First-principles data

GGA-PBE run on Cd12Ge17B8O58 in No. 81 finished: heat of formation = -1.67 eV per atom
revPBE+D3 run on Ba2In2Se5 in No. 61 finished: unit-cell parameter a = 12.177 Å, b-axis lattice constant = 13.608 Å, lattice parameter c = 13.045 Å [expt.: a = 12.225, b = 13.657, c = 13.182 Å (diffraction, on the paper's own axes)]
HSE run on Ba2TbNbO6 in No. 87 (remark: 4f levels left out) finished: calculated band gap = 4.65 eV
vdW-DF2 run on Ni2Mo3O8 in No. 186 finished: spin magnetic moment of Ni = 1.53 Bohr magnetons [expt.: ordered moment = 1.1 μB (hexagonal, polar honeycomb M2Mo3O8 type, single crystal, for Ni, 2 K, single-crystal neutron diffraction)]
BLYP run on EuGa2Se4 in No. 70 finished: average volume per atom = 29.2 Å³/atom [expt.: volume = 26.18 Å³/atom (diffraction)]
r²SCAN0 run on A-type Pr2O3 in P-3m1, on the r2SCAN structure (remark: 4f levels left out) finished: calculated min. direct gap = 6.56 eV
rev-vdW-DF2 run on CsLaP4O12 in No. 4 finished: heat of formation = -2.55 eV per atom
MS2 run on LuN in No. 225 finished: calculated band gap = 0.00 eV [expt.: band gap = 1.55 eV (rock-salt)]
RPBE run on chalcopyrite TlCuSe2 finished: heat of formation = -0.20 eV per atom [expt.: formation enthalpy = -98 kJ/mol, or -0.254 eV per atom (at 298 K, by electromotive force measurements)]
HSE06, corrected for spin-orbit coupling run on EuIr2Si2 in No. 139 finished: heat of formation = -1.03 eV per atom
rVV10 run on PrPt in No. 62 finished: heat of formation = -1.14 eV per atom [expt.: PrPt (Cmcm): formation enthalpy = -206.9 kJ/mol (298 K, high temperature calorimetry)]
B3LYP run on Eu2O2(SO4) in No. 15 finished: calculated min. direct gap = 2.82 eV
revPBE+D3 run on cubic Laves phase NbCr2 finished: average volume per atom = 13.4 Å³/atom [expt.: volume = 14.13 Å³/atom (diffraction)]
optB88-vdW run on beta-LiAl finished: heat of formation = -0.25 eV per atom [expt.: formation enthalpy = -13 kcal/mol (298 K)]
PET-OMat (a learned potential that was trained on PBE), at its own relaxed structure and not DFT's run on Heusler Pd2HfGa finished: heat of formation = -0.72 eV per atom
HSEsol run on Y2C electride in No. 166 finished: unit-cell parameter a = 3.582 Å, lattice parameter c = 18.259 Å [expt.: a = 3.617, c = 17.96 Å (anti-CdCl2 type)]